Simulation summary

LAK gives Ba2V2Te2O11 (space group P21/m) a lattice constant a of 7.592 Å, a lattice constant b of 7.723 Å, a lattice constant c of 9.701 Å and a cell angle β of 93.65 degrees.
r²SCAN+D3 predicts that NiAs-type PtSn (space group P63/mmc) has a lattice constant a of 4.115 Å and a lattice constant c of 5.456 Å. When it is measured, a = 4.103, c = 5.428 Å (NiAs type).
revPBE+D3 predicts that NaV2O4 (space group C2/c) has a lattice constant a of 11.727 Å, a lattice constant b of 5.687 Å, a lattice constant c of 4.909 Å and a cell angle β of 105.10 degrees.
r²SCAN-L predicts that CrB-type PrNi has a lattice constant a of 3.904 Å, a lattice constant b of 10.790 Å and a lattice constant c of 4.322 Å. Experimentally, PrNi (Cmcm) has a = 3.831, b = 10.543, c = 4.369 Å (diffraction, on the paper's own axes).
rev-vdW-DF2 predicts that TlTaS3 (space group Pnma) has a lattice constant a of 9.233 Å, a lattice constant b of 3.501 Å and a lattice constant c of 14.299 Å. Experimentally, it has a = 9.228, b = 3.503, c = 14.209 Å (diffraction, on the paper's own axes).
PBE0 gives K3B6O10Cl (space group R3m) a lattice constant a of 10.070 Å and a lattice constant c of 8.973 Å. When it is measured, a = 10.075, c = 8.864 Å (296 K, diffraction).
SCAN gives L12 Cu3Au (space group Pm-3m) a lattice constant a of 3.713 Å. In the lab, it shows a = 3.74 Å (ordered cubic).
rVV10 gives rock-salt KBr (space group Fm-3m) a lattice constant a of 6.554 Å. In experiments on it, a = 6.597 Å (rock salt).
B3LYP gives Cs2Ag2TiS4 (space group P42/mcm) a lattice constant a of 6.249 Å and a lattice constant c of 14.185 Å. Measurements on Cs2Ag2TiS4 (P42/mcm) find a = 6.024, c = 13.566 Å (153 K, X-ray diffraction).
r²SCAN+rVV10 predicts that Heusler Co2MnGe has a lattice constant a of 5.668 Å. In experiments on it, a = 5.75 Å (L2_1).
HSE06 gives SrBi2O6 (space group P-31m) a lattice constant a of 5.541 Å and a lattice constant c of 5.393 Å. In the lab, it shows a = 5.541, c = 5.34 Å (diffraction).
PBEsol predicts that downeyite (SeO2) has a lattice constant a of 8.355 Å and a lattice constant c of 5.078 Å. Experimentally, it has a = 8.35, c = 5.08 Å (selenolite, 299 K, X-ray diffraction).
revPBE+D3 gives Na2In2GeS6 (space group Cc) a lattice constant a of 12.211 Å, a lattice constant b of 7.602 Å, a lattice constant c of 12.170 Å and a cell angle β of 109.57 degrees. Measurements on Na2In2GeS6 (Cc) find a = 12.165, b = 7.821, c = 12.236 Å (single crystal, 293 K, single-crystal X-ray diffraction, on the paper's own axes).
B3LYP gives L12 NbRh3 a lattice constant a of 3.903 Å. Experiment gives it a = 3.857 Å (diffraction).
PBE gives Tl3PS4 (space group Pnma) a lattice constant a of 9.151 Å, a lattice constant b of 11.135 Å and a lattice constant c of 9.251 Å. When Tl3PS4 (Pnma) is measured, a = 8.733, b = 10.849, c = 8.959 Å (diffraction, on the paper's own axes).
vdW-DF3-opt2 gives SrGa2S4 (space group Fddd) a lattice constant a of 12.245 Å, a lattice constant b of 20.486 Å and a lattice constant c of 20.752 Å. In experiments on it, a = 12.222, b = 20.501, c = 20.843 Å (orthorhombic layered, single crystal, 293 K, Fddd setting, single-crystal XRD, on the paper's own axes).
PBE+D3 gives NaAlGe (space group P4/nmm) a lattice constant a of 4.118 Å and a lattice constant c of 7.275 Å. As measured, it has a = 4.164, c = 7.427 Å (diffraction).
optB88-vdW gives OsO4 (space group C2/c) a lattice constant a of 9.332 Å, a lattice constant b of 4.439 Å, a lattice constant c of 8.508 Å and a cell angle β of 116.58 degrees.
revTPSS gives wurtzite-stannite Cu2CdGeS4 (space group Pmn21) a lattice constant a of 7.722 Å, a lattice constant b of 6.542 Å and a lattice constant c of 6.300 Å. When Cu2CdGeS4 (Pmn21) is measured, a = 7.702, b = 6.549, c = 6.293 Å (orthorhombic wurtzite-like, diffraction, on the paper's own axes).
BLYP gives YAg2 (space group I4/mmm) a lattice constant a of 3.848 Å and a lattice constant c of 9.316 Å. Experimentally, it has a = 3.701, c = 9.201 Å (MoSi2 type).
BLYP predicts that ZrSeS (space group P3m1) (remark: it relaxed far from the starting structure) has a lattice constant a of 3.827 Å and a lattice constant c of 11.057 Å.
PBE+D3 gives A15 Zr3Au (space group Pm-3n) a lattice constant a of 5.451 Å. Experimentally, it has a = 5.482 Å (A15).
PBE gives LiEuPSe4 (space group Ama2) a lattice constant a of 9.776 Å, a lattice constant b of 9.952 Å and a lattice constant c of 7.537 Å. In experiments on it, a = 10.559, b = 10.415, c = 6.492 Å (crystal structure refinement, on the paper's own axes).
revPBE+D3 predicts that bixbyite Y2O3 has a lattice constant a of 10.601 Å. As measured, Y2O3 (Ia-3) has a = 10.604 Å (bixbyite).